First-principles data

At the PBE level, tetragonal HfZr2CN2 (space group I4/mmm, #139) shows a formation energy of -1.54 eV per atom.
At the PET-OMAD-S (machine-learned potential) level, In4PAs2Sb (space group Pmm2) shows a formation energy of -0.15 eV per atom.
According to PBE, orthorhombic Co8TbAs2P3 (space group Pmmn, #59) has a formation energy of -0.57 eV per atom.
According to WC, Sn2ZnH6 (space group I4/mmm) (remark: doubtful: it includes the strain energy of another functional's geometry) has a formation energy of 0.33 eV per atom.
According to SevenNet-0 (machine-learned potential), tetragonal AlMn2SmAs (space group I4mm, #107) has a formation energy of -0.48 eV per atom.
At the revPBE level, SnGe2C3 (space group Cc) (P1 order) (remark: doubtful: it includes the strain energy of another functional's geometry) shows a formation energy of 0.54 eV per atom.
According to PBE+D4, rhombohedral AlGaAsSb (space group R3m, #160) has a formation energy of -0.18 eV per atom.
According to PBEsol, TiSi7C8 (space group P3m1) (remark: doubtful: it includes the strain energy of another functional's geometry) has a formation energy of -0.22 eV per atom.
At the LDA level, ideal β-cristobalite GeO2 shows a formation energy of -1.67 eV per atom. In experiments on GeO2 (P3121), the formation enthalpy is -550 kJ/mol (298 K, thermochemical tables).
According to PBE+U, monoclinic NiHgF4 (space group P21/c, #14) has a formation energy of -2.00 eV per atom.
At the PBEsol level, L12 In3Y shows a formation energy of -0.49 eV per atom.
At the rSCAN level, CdZnSSe (space group R3m) (remark: doubtful: it includes the strain energy of another functional's geometry) shows a formation energy of -0.83 eV per atom.